Task: estimate the r2SCAN meta-GGA result for ZrHf3O8 [No. 111] (-1.5% biaxial strain in the (001) plane).
Answer: cell volume per atom 10.9 A^3/atom

Task: estimate the DFT-LDA result for 6H-zinc monosulfide (-3% uniaxial strain along [0001]).
Answer: cell volume per atom 18.2 A^3/atom
Experiment gives unstrained ZnS (16-layer polytype, P63mc) a volume of 19.78 Å³/atom (diffraction).

Q: What does r2SCAN meta-GGA give for Sb [Pm-3m] (at 1 GPa)?
A: The cell volume per atom is 28.9 A^3/atom.
As measured, Sb (Pm-3m) at ambient pressure has a volume of 31.55 Å³/atom (diffraction).

Q: What does DFT-LDA give for CdI2-type nickel ditelluride?
A: The cell volume per atom is 21.1 A^3/atom.
In the lab, it shows a volume of 22.94 Å³/atom (diffraction).

Q: What does r2SCAN meta-GGA give for YTaAg2Cu8 [R3m] (-2% biaxial strain in the (0001) plane)?
A: The cell volume per atom is 13.7 A^3/atom.

Q: What does DFT-LDA give for TaPtSi [F-43m]?
A: The cell volume per atom is 17.2 A^3/atom.

Q: What does DFT (PBEsol) give for IrAgNiAl9 [P4mm]?
A: The cell volume per atom is 14.8 A^3/atom.

Q: What does DFT (PBEsol) give for YIn7N8 [P4/mmm]?
A: The cell volume per atom is 12.8 A^3/atom.

Task: estimate the DFT (PBEsol) result for GaBi2ScO6 [No. 146] (-1.5% uniaxial strain along [0001]).
Answer: cell volume per atom 12.6 A^3/atom

Q: What does GFN1-xTB (tight binding) give for Sn2Ge5C [No. 156]?
A: The cell volume per atom is 23.0 A^3/atom.

Task: estimate the DFT (PBE) result for GaScN2 [No. 166].
Answer: cell volume per atom 10.7 A^3/atom

Q: What does PBE+D3(BJ) give for HfSeTe [No. 11]?
A: The cell volume per atom is 27.0 A^3/atom.